Computed values

crystal, space group, system, theory, atomic volume [Å3/atom], observed
YHTe, P-6m2, -, r²SCAN, 20, -
Cd5OS4, I-4m2, -, r²SCAN+rVV10, 23, -
PdSbTe, P2_13, -, r²SCAN, 24, volume 23.27 Å³/atom (diffraction)
La2SnO5, Pnma, -, HSE06, 15, -
Ti3Sr2O8, C2/m, -, HSE06, 13, -
WTa7Ba8O16N8, P4mm, -, r²SCANh, 14, -
Mo2SbS2, P2_1/m, -, PBEsol, 18, volume 18.68 Å³/atom (diffraction)
InHg2CuSe4, I-4, -, r²SCAN+rVV10, 27, -
Co3H, P6_3/mmc, -, r²SCAN, 8, -
BiAu2Ca2, P4/mbm, -, r²SCAN+rVV10, 25, -
Mn13Fe3, Amm2, -, r²SCAN, 13, -
HfO2 (hafnium oxide), Pbcn, -, HSE06, 12, HfO2 (P21/c): volume 11.53 Å³/atom (diffraction)
Bi6O8S, R-3, -, r²SCAN, 19, -
Bi2NiTi4, I4/mcm, -, r²SCAN, 19, -
Nb4Ta2C5, C2/m, -, r²SCAN, 12, -
SrLa4Pt4, Pnma, -, r²SCAN, 27, -
Co32CuB31, Pm, no spin, r²SCAN, 8, -
Ga2Y5Sb2, Cmce, -, r²SCAN, 27, -
perovskite calcium ferrate(IV), Pnma, -, r²SCAN, 11, -
Ga3Co4Fe, P4/mmm, -, r²SCAN, 12, -
Ga3Fe2Mn4, I4/mmm, -, r²SCAN, 14, -
Pt4Te3I4, P-1, -, r²SCAN+rVV10, 31, -
AlCdSbTe, Pmn2_1, -, r²SCAN, 32, -
CsSmS2, R-3m, -, r²SCAN+rVV10, 30, -
AlY4Se3, I4/mmm, -, r²SCAN, 25, -
Tm2Ba3O6, I4/mmm, -, r²SCAN, 18, -
scheelite-type yttrium orthovanadate, -, -, r²SCAN, 12, YVO4 (I41/amd): volume 13.28 Å³/atom (diffraction)
Sr7Ag8CrAs8O32, P1, -, HSE06, 15, -
M′-neodymium tantalate, -, -, HSE06, 13, NdTaO4 (C2/c): volume 13.06 Å³/atom (diffraction)
MgCd4Te5, P3m1, -, r²SCAN+rVV10, 34, -
Co3In2O8, C2/m, -, r²SCAN, 10, -
Sb4Te3S3, Cm, -, r²SCAN+rVV10, 29, -